Simulation summary

When HfSnSe2S2 (P1) is calculated with GGA-PBEsol, the ΔE_mix vs. Pc HfSnS4 and Pc HfSnSe4 is 14.44 meV per atom.

We ran GGA-PBEsol on manganese bismuth (#194) and found that its density of states N(E) averaged over approximately E_F ± 0.4 eV is 0.669 states/eV per atom, its spin polarisation near the Fermi level is -17.54 % and its highest spin moment of any atom is 3.217 μ_B. Experimentally, MnBi (P63/mmc) has an ordered moment of 3.9 μB (for Mn, at 5 K, by neutron diffraction, on a single crystal).

When the neutral O vacancy (V_O) in Sc4O3S3 (#155) (periodic cell with 30 atoms) is calculated with PBE0 (remark: doubtful), the computed largest energy gap near the Fermi level is 1.682 eV.

When a two-dimensional structure of ordered SnS1.5Se0.5 (#8) (2-layer slab) is calculated with HSE06@PBE, the computed VBM–CBM gap is 1.7 eV.

When substitutional Cd on the Ga site (Cd_Ga) (site 2 of 2) in AlGaScN3 (#156) (1 of 6 replaced) is calculated with GGA-PBE (remark: doubtful: the moment doesn't fit the electron count, so bands are partly filled on this k-mesh), the net spin magnetisation per cell is 0.750 μ_B and the highest spin moment of any atom is 0.142 μ_B.

We ran GGA-PBEsol on AsTe (P63/mmc) and found that its computed VBM–CBM gap is 0.0 eV.

We ran r2SCAN+D3(BJ) on ordered Bi2Se1.5Te1.5 (#12) and found that its formation energy per atom is -0.3 eV atom⁻¹.

We ran PBE+D3 on S substituting for F in CaF2 (Fm-3m) (1 in 32) and found that its net spin magnetisation per cell is 1 μ_B and its highest spin moment of any atom is 0.694 μ_B.

We ran GGA-PBEsol on rock-salt indium nitride and found that its mass density is 8.511 g/cm3 and its mean In–neighbor distance (6 nearest neighbors) is 2.325 Å. Experimentally, InN (hexagonal, P63mc) has a density of 6.88 g/cm³ (298 K).

We ran PET-OMAD-S+D3(BJ) (machine-learned potential) on substitutional Ag on the Mg site (Ag_Mg) in SnMgSSe (#160) (1 of 7 replaced) and found that its substitutional energy is 2.4 eV.

When substitutional P on the S site (P_S) in ordered CdS0.5Se0.5 (#156) (1 of 9 replaced) is calculated with GGA-PBE (remark: doubtful), the net spin magnetisation per cell is 0.204 μ_B and the highest spin moment of any atom is 0.034 μ_B.

We ran LDA on a slab cut parallel to the (010) plane of nickel germanide (thickness of about 10 Å, with substitution of the outermost Ni by Pd) and found that its density of states N(E) averaged over approximately E_F ± 0.2 eV is 0.335 states/eV per atom.

We ran MACE-MPA-0 (machine-learned potential) on substitutional Si on the Ga site (Si_Ga) in ordered Al1.5Ga0.5O3 (#146) (1 of 4 replaced) and found that its substitutional energy is -0.8 eV.

When Pd2GeSi (Pmc21) is calculated with GGA-PBE (remark: doubtful), the density of states N(E) averaged over approximately E_F ± 0.2 eV is 0.254 states/eV per atom.

We ran GGA-PBEsol on Zn4CdMg3O8 (#166) (remark: doubtful) and found that its hole effective mass (harmonic mean over directions) is 0.673 m_0.

When the neutral As vacancy (V_As) (next to 4 Ga) in Al2Ga2InAs5 (#8) (30-atom supercell, elemental reference states) is calculated with GGA-PBEsol, the energy of formation is 3.2 eV.